Q: What does PBE0@PBE give for tetragonal Au2WS4 (#111) (+3% axial strain in the [110] direction)?
A: The theoretical band-gap energy is 1.94 eV.

Task: estimate the HSE06@PBE result for MoCl6 (Im-3m).
Answer: theoretical band-gap energy 2.67 eV

Task: estimate the GGA-PBE result for HfTiC (R3m) (+0.5% biaxial strain in the (0001) plane).
Answer: theoretical band-gap energy 0.00 eV

Task: estimate the HSEsol result for cubic perovskite CsCaCl3 (ε_biax = -1.5% in the (110) plane).
Answer: theoretical band-gap energy 6.55 eV

Task: estimate the HSE result for Ga2S3 (R-3c) (+2.4% biaxial strain in the (0001) plane) (remark: doubtful: the step to a band edge, which was taken from another method's bands, may not hold here).
Answer: theoretical band-gap energy 1.00 eV
In experiments on unstrained Ga2S3 (α), the band gap is 3.42 eV (77 K, transmission and reflectivity).

Task: estimate the HSE result for trigonal ZrSSe (#156).
Answer: theoretical band-gap energy 1.12 eV
Experimentally, ZrSSe (alloy, P-3m1) has a band gap of 1.32 eV (optical absorption).

Task: estimate the GGA-PBE result for trigonal Cd2SnSe2Te (#156) (at 1.5 gigapascals).
Answer: theoretical band-gap energy 0.00 eV

Task: estimate the r²SCAN result for NbW2Mo (Pmmm) (+2.25% shear strain between [100] and [001]).
Answer: theoretical band-gap energy 0.00 eV

Q: What does RPBE give for tetragonal Ba2ZrTaO6 (#123) (+1% axial strain in the [100] direction)?
A: The theoretical band-gap energy is 0.00 eV.

Task: estimate the HSE result for rhombohedral PbSnSbCl (#160) (remark: doubtful: the step to a band edge, which was taken from another method's bands, may not hold here).
Answer: theoretical band-gap energy 0.00 eV

Q: What does GW (G0W0@PBEsol) give for hexagonal Y2InGaO6 (#187) (at 1.5 gigapascals)?
A: The theoretical band-gap energy is 3.67 eV.

Q: What does GGA-PBE give for orthorhombic ScTaO4 (#65) (lattice fixed to that of YTaO4)?
A: The theoretical band-gap energy is 2.56 eV.

Q: What does GGA-PBEsol give for orthorhombic HfV3O8 (#47) (ε_biax = +4.5% in the (001) plane)?
A: The theoretical band-gap energy is 0.00 eV.

Q: What does HSE06@PBE give for cubic perovskite PbSnO3 (#221)?
A: The theoretical band-gap energy is 3.02 eV.
Experiment gives PbSnO3 (Fd-3m) a band gap of 2.8 eV (powder, UV-vis diffuse reflectance).

Q: What does GGA-PBEsol give for Ca2AlBiO6 (Fm-3m) (on the lattice of Sr2AlBiO6)?
A: The theoretical band-gap energy is 0.25 eV.

Q: What does GGA-PBE give for Zn2SeTe (R3m) (+3% uniaxial strain along [0001])?
A: The theoretical band-gap energy is 0.43 eV.
As measured, unstrained ZnSe0.5Te0.5 (alloy, F-43m) has a band gap of 2.12 eV.

Task: estimate the PBE0@PBE result for trigonal Y2CdSe4 (#156) (P3m1-ordered, unlike-pair fraction 50%).
Answer: theoretical band-gap energy 2.09 eV

Q: What does PBE0@PBE give for Na4SSe (P4/mmm) (+2% biaxial strain in the (001) plane)?
A: The theoretical band-gap energy is 3.79 eV.

Q: What does HSE06@PBE give for rhombohedral MgZn5Te6 (#146)?
A: The theoretical band-gap energy is 2.22 eV.

Task: estimate the HSE06@PBE result for orthorhombic ZnSiN2 (#33) (shear strain of +2.25% between the [010] and [001] directions).
Answer: theoretical band-gap energy 4.62 eV

Task: estimate the GW (G0W0@PBE) result for Al2PAs (R3m) (+2.25% biaxial strain in the (11-20) plane).
Answer: theoretical band-gap energy 1.87 eV

Q: What does HSE06@PBE give for a 2D sheet of Hf2ZrS3Se3?
A: The theoretical band-gap energy is 1.49 eV.

Task: estimate the PW91 result for CaCu5-type LaCu5.
Answer: theoretical band-gap energy 0.00 eV
In experiments on it, the band gap is 0 eV (Haucke compound, a metal, no gap).

Task: estimate the DFT-LDA result for a 2D sheet of CuF2.
Answer: theoretical band-gap energy 0.43 eV

Task: estimate the r²SCAN0 result for trigonal MgF2 (#152).
Answer: theoretical band-gap energy 9.79 eV
As measured, MgF2 (P42/mnm) has a band gap of 12.4 eV (reflectance).

Task: estimate the DFT-LDA result for orthorhombic Ga2AlN3 (#44).
Answer: theoretical band-gap energy 2.79 eV
As measured, Ga2AlN3 (alloy, P63mc) has a band gap of 4.09 eV (film, photoluminescence peak).

Q: What does GGA-PBEsol give for trigonal Sn5Pb7Si4 (#156)?
A: The theoretical band-gap energy is 0.00 eV.

Q: What does GGA-PBE give for wurtzite GaAs (#186) (ε_biax = -1.5% in the (0001) plane)?
A: The theoretical band-gap energy is 0.26 eV.
Experiment gives GaAs (phase not stated) a band gap of 1.42 eV (approximate, undoped).

Q: What does GW (G0W0@PBE) give for tetragonal Ba2ZrSnO6 (#123)?
A: The theoretical band-gap energy is 3.44 eV.
Experiment gives BaZr0.5Sn0.5O3 (alloy, Pm-3m) a band gap of 4.2 eV (UV-vis diffuse reflectance at room temperature).

Q: What does r²SCAN+rVV10 give for cubic K2SnBr6?
A: The theoretical band-gap energy is 1.56 eV.

Task: estimate the GGA-PBE result for orthorhombic ordered Hf0.5Zr0.5O2 (#59) (uniaxially strained by +3% along [010], zero transverse strain).
Answer: theoretical band-gap energy 3.95 eV

Task: estimate the HSE03 result for monoclinic YInAl2N4 (#10).
Answer: theoretical band-gap energy 2.40 eV